RhF3 (R-3c): theory against experiment

### Volume
| source | value | notes |
|---|---|---|
| DFT (r2SCAN) | 11.71 Å³/atom | calculated |
| r²SCAN+rVV10 | 11.42 Å³/atom | calculated |
| PET-OMAD-S (machine-learned potential) | 11.73 Å³/atom | calculated |
| DFT-LDA | 11.02 Å³/atom | calculated |
| DFT (PBEsol) | 11.66 Å³/atom | calculated |
| PET-MAD-S 1.6 (machine-learned potential) | 11.73 Å³/atom | calculated |
| RPBE | 12.75 Å³/atom | calculated |
| DFT (PBE) | 12.41 Å³/atom | calculated |
| AM05 | 11.62 Å³/atom | calculated |
| PET-MAD-S 1.6+D3(BJ) (machine-learned potential) | 11.57 Å³/atom | calculated |
| vdW-DF | 12.44 Å³/atom | calculated |
| SevenNet-0 (machine-learned potential) | 13.02 Å³/atom | calculated |
| r²SCAN+D3(BJ)-ATM | 11.59 Å³/atom | calculated |
| expt. | 11.64 Å³/atom | diffraction |

### Lattice constant a
| source | value | notes |
|---|---|---|
| DFT (PBEsol) | 4.879 Å | calculated |
| DFT (PBE) | 4.998 Å | calculated |
| DFT (r2SCAN) | 4.879 Å | calculated |
| expt. | 4.874 Å | VF3 type |
| expt. | 4.873 Å | RhF3 type |
| expt. | 4.89 Å | D0_12 |

### Lattice constant c
| source | value | notes |
|---|---|---|
| DFT (r2SCAN) | 13.6 Å | calculated |
| DFT (PBEsol) | 13.57 Å | calculated |
| DFT (PBE) | 13.77 Å | calculated |
| expt. | 13.579 Å | VF3 type |
| expt. | 13.58 Å | VF3 type |
| expt. | 13.55 Å | - |